DFT results

rVV10 predicts that hexagonal MoReS₄ in P-6m2 has a V/N of 18.5 Å³ per atom.
MACE-MPA-0+D3(BJ) (machine-learned potential) predicts that CdSnO2 in P4mm has a V/N of 16.1 Å³ per atom.
PBEsol predicts that tetragonal Cs₂MgH₂F₂ in I4/mmm (uniaxial [001] strain of +3%) has a V/N of 18.9 Å³ per atom.
PBEsol gives rhombohedral LaInNi₂O₆ in R3 a V/N of 10.7 Å³ per atom.
PET-OMAD-S (machine-learned potential) predicts that Zr2SnPtS8 in C2/m (-1.2% biaxial strain in the (100) plane) has a V/N of 21.5 Å³ per atom.
When unstrained Na4SnO4 (P-1) is measured, the volume is 15.05 Å³/atom (293 K, diffraction). PET-MAD-S 1.6 (machine-learned potential) gives triclinic Na₄SnO₄ (sodium orthostannate) in P-1 (uniaxial [001] strain of -4.5%) a V/N of 14.6 Å³ per atom.
Experimentally, unstrained TiN (Fm-3m) has a volume of 9.49 Å³/atom (diffraction). PBE predicts that TiN (titanium nitride) (under biaxial strain of +1.2% in the (001) plane) has a V/N of 9.8 Å³ per atom.
PET-MAD-S 1.6+D3(BJ) (machine-learned potential) predicts that monoclinic Y₆ScAlN₈ in C2/m (under biaxial strain of +0.5% in the (001) plane) has a V/N of 13.5 Å³ per atom.
PBEsol gives hexagonal ScTaInC in P6₃mc (under biaxial strain of -1.6% in the (0001) plane) a V/N of 15.9 Å³ per atom.
Stillinger-Weber (force field) gives rhombohedral CdZn₃S₃Se in R3m (uniaxial [0001] strain of -1.5%) a V/N of 21.7 Å³ per atom.
In experiments on unstrained NiSb (P63/mmc), the volume is 17.22 Å³/atom (diffraction). r2SCAN predicts that breithauptite (NiSb) in P63/mmc (+1% uniaxial strain along [0001]) has a V/N of 17.2 Å³ per atom.
Experiment gives SnO2 (P42/mnm) a volume of 11.91 Å³/atom (diffraction). LDA gives rutile tin dioxide in P4₂/mnm (TiO2 (rutile) type input geometry) a V/N of 12.2 Å³ per atom.
Experimentally, MgO (Fm-3m) at ambient pressure has a volume of 9.34 Å³/atom (diffraction). PW91 predicts that wurtzite MgO in P63mc (at 4.5 GPa) has a V/N of 11.0 Å³ per atom.
RPBE gives monoclinic TaNbO₅ in Pm (pressure: 12 GPa) a V/N of 12.5 Å³ per atom.
r2SCAN gives orthorhombic Pb₂ZrTiO₆ (PZT 50/50) in Pmm2 (initial symmetry Pmm2) a V/N of 13.8 Å³ per atom.
PET-OMAD-S+D3(BJ) (machine-learned potential) gives trigonal ordered GaSe₀.₇₅S₀.₂₅ in P3m1 a V/N of 22.2 Å³ per atom.